{"formula": "PdAl3", "sg": "Pnma, no. 62", "xc": "DFT (r2SCAN)", "volume per atom [A^3/atom]": 16.2}
{"formula": "Sc2Te3", "sg": "P2_1/m, no. 11", "xc": "r2SCAN+rVV10", "volume per atom [A^3/atom]": 29.9, "experiment": "Sc2Te3 (Fddd): volume 29.41 Å³/atom (298 K, diffraction)"}
{"formula": "V2CoNi", "sg": "P4/mmm, no. 123", "xc": "DFT (r2SCAN)", "volume per atom [A^3/atom]": 11.6}
{"formula": "Pu2Pt4GaSi3", "sg": "P-4m2, no. 115", "xc": "DFT (r2SCAN)", "volume per atom [A^3/atom]": 17.8}
{"formula": "Pt2Cu5", "sg": "C2/m", "xc": "DFT (r2SCAN)", "volume per atom [A^3/atom]": 12.7}
{"formula": "Sr6Ge5N2", "sg": "Pmmn", "xc": "DFT (r2SCAN)", "volume per atom [A^3/atom]": 25.4}
{"formula": "La2PtSi3", "sg": "Fmmm, no. 69", "xc": "DFT (r2SCAN)", "volume per atom [A^3/atom]": 22.0}
{"formula": "Ba5Mg2Sb5F", "sg": "Cmcm, no. 63", "xc": "r2SCAN+rVV10", "volume per atom [A^3/atom]": 34.1}